Simulation summary

When FePt₆Zn in P4/mmm is calculated with MACE-MPA-0 (machine-learned potential), the compression modulus is 224 GPa.

When KTaN₂ in Fd3̄m is calculated with WC, the theoretical band-gap energy is 1.43 eV. In the lab, KTaN2 (Pbca) shows a band gap of 2.5 eV (powder, diffuse reflectance).

We ran DFT (PBEsol) on CoNiCu4Al4 in Cm and found that its DOS within ~0.2 eV of E_F is 0.539 states/eV per atom.

We ran hybrid DFT (HSE06) on SrLaZn₂Si₂ in P3̄m1 and found that its theoretical band-gap energy is 0.00 eV.

When Xe in Im3̄m (applied [001]–[110] shear of +2.4%) is calculated with HSE06+D3, the theoretical smallest direct gap is 7.353 eV, the strain energy is 0.223 meV/atom and the τ is 0.039 GPa. When unstrained Xe (Fm-3m) is measured, the band gap is 9.3 eV (exciton series limit in absorption and reflection).

When CrMn2I6 in C2/m is calculated with rev-vdW-DF2, the volume is 32.7 Å³ per atom.

When V₂MoSn in Ama2 is calculated with DFT (PBEsol), the R(589 nm) is 61.65 %, the index of refraction at 589 nm is 3.864, the absorption index k at 589 nm is 4.080, the index of refraction at 193 nm is 1.654 and the absorption index k at 193 nm is 2.043.

We ran DFT (r2SCAN) on Cs₂CaMn₂Te₄ in C2/m (constrained to the Cs₂CaCd₂Te₄ lattice) and found that its average nearest-neighbor distance ⟨d_NN⟩ is 3.046 angstrom and its average distance from the Mn site to its 4 nearest neighbors is 2.794 angstrom.

We ran hybrid DFT (HSE06) on KCN₅O₂ in Cc (remark: doubtful) and found that its hole conductivity effective mass (directional harmonic mean) is 2.730 mₑ.

We ran DFT (LDA) on Rb₂SnBrI₃ in I4mm and found that its theoretical smallest direct gap is 0.918 eV.

When Sr₂SiCN₄ in C2/m ((001) plane strained biaxially by -2.4%) is calculated with DFT (r2SCAN), the volume is 18.3 Å³ per atom.

We ran DFT (LDA) on Ag5Te2Se in C2/c (+2.4% biaxial strain in the (001) plane) (remark: doubtful: the average over energy may be far from the value at the Fermi level itself, and can even change the other way) and found that its DOS within ~0.4 eV of E_F is 0.408 states/eV per atom.

We ran DFT (r2SCAN) on LuAuSnS₃ in Cmcm and found that its enthalpy of formation is -1.15 eV atom⁻¹.

We ran B1WC on PbCd₂ZnSe₄ in Cm and found that its theoretical band-gap energy is 1.17 eV.

We ran r2SCAN+rVV10 on CH₃N₃O₂S in P1̄ (+2% [001] uniaxial strain) and found that its theoretical band-gap energy is 4.47 eV.

We ran OFR2 on MgCrMn₂B₄ in Pmmm and found that its enthalpy of formation is -0.33 eV atom⁻¹.